Computed values

orthorhombic Fe₉Zn₂Cd in Cmmm
functional: GGA-PBEsol
remark: doubtful
mean atomic volume: 11 Å^3/atom

tetragonal CsO₄I in I4₁/amd
functional: SevenNet-0+D3(BJ) (machine-learned potential)
mean atomic volume: 23 Å^3/atom
experiment: CsO4I (Pnma): volume 21.20 Å³/atom (diffraction)

orthorhombic TiWMo₂Si₈ in Pmmm
functional: GGA-PBEsol
remark: without LO-TO splitting
highest-frequency Γ mode without LO–TO splitting: 430 cm^-1

rhombohedral Li₂NbPO₆ in R-3
functional: r²SCAN
lowest optical phonon frequency at Γ (imaginary shown as negative): 61.49 cm^-1

trigonal SrScAu₂Ga₂ in P-3m1
functional: GGA-PBEsol
mean atomic volume: 21 Å^3/atom

trigonal Y₃LuO₆ in P3m1
functional: GGA-PBEsol
ΔH_f: -3.6 eV/atom

trigonal MgHg₅S₃Se₃ in P3m1
functional: CAM-B3LYP
calculated band-gap energy: 2.8 eV

trigonal ordered Ba₀.₅Ca₀.₅ZnGa in P-3m1
functional: OFR2
ΔH_f: -0.4 eV/atom

LaSc3O6 in R3
functional: r²SCAN
ε_s: 23

rhombohedral Ag₂Ni₃In in R-3m
functional: r²SCAN
remark: doubtful
electrical resistivity at 300 K: 23 μΩ·cm

tetragonal ordered Mg₀.₈Zn₀.₂Se in I-4m2
functional: r2SCAN0
calculated band-gap energy: 4.3 eV

w-boron nitride, uniaxial strain ∥ [11-20]: -3%
functional: MN15-L
calculated minimum direct energy gap: 9.353 eV
experiment: BN (hexagonal (layered), P63/mmc): smallest direct gap 6.42 eV (film, 300 K, photocurrent excitation spectroscopy)